First-principles data

| formula | space group | case | functional | remark | volume [Å³ per atom] | lab value |
|---|---|---|---|---|---|---|
| Ga3SbAs2 | P3m1 | - | PET-OMat-S (machine-learned potential) | - | 25.9 | - |
| trigonal Te | - | - | PBE+D3(BJ) | - | 32.1 | volume 33.94 Å³/atom (diffraction) |
| Y2ScNbO7 | Cm | (010)-plane biaxial strain: +2.4% | PBE | - | 16.3 | - |
| CoRu3Si8 | Cmmm | - | MACE-MPA-0 (machine-learned potential) | doubtful: it relaxed to a cell whose proportions differ from the given one's by over 8% | 13.8 | - |
| PtNi3HfSi | P3m1 | - | SevenNet-l3i5 (machine-learned potential) | - | 13.6 | - |
| CaFCl | P4/nmm | +1.5% biaxial strain in the (001) plane | PBE | - | 17.8 | unstrained CaFCl (P4/nmm): volume 17.23 Å³/atom (diffraction) |
| Ni | Fm-3m | spins ferromagnetic | PBEsol | - | 10.4 | Ni (Fm-3m): volume 10.94 Å³/atom (diffraction) |
| HfZrSi2O8 | I-4m2 | under 20 GPa | PET-MAD-S 1.6 (machine-learned potential) | - | 10.1 | - |
| Au2WS4 | P-42m | -1.5% uniaxial strain parallel to [110] | PET-OMat-S+D3(BJ) (machine-learned potential) | - | 24.2 | - |
| anatase TiO2 | I4_1/amd | initial space group C2/c | LDA | - | 11.0 | volume 11.36 Å³/atom (diffraction) |
| PtPd2NiGe2 | P-4m2 | - | MACE-MPA-0 (machine-learned potential) | - | 15.0 | - |
| SnF2 | P4_12_12 | +1.6% uniaxial strain parallel to [100] | PBE | doubtful | 20.1 | unstrained SnF2 (P212121): volume 18.11 Å³/atom (diffraction) |
| ZrGa3 | I4/mmm | - | MACE-MPA-0 (machine-learned potential) | - | 17.4 | volume 17.21 Å³/atom (diffraction) |
| MoPtS4 | P2/m | - | PBE+D3(BJ) | - | 17.9 | - |
| high quartz (SiO2) | - | +3% uniaxial strain parallel to [0001] | PET-MAD-S 1.6 (machine-learned potential) | - | 13.7 | unstrained SiO2 (P6222): volume 13.23 Å³/atom (diffraction) |
| Sn2Si4C5Ge | Pm | - | r2SCAN | - | 13.2 | - |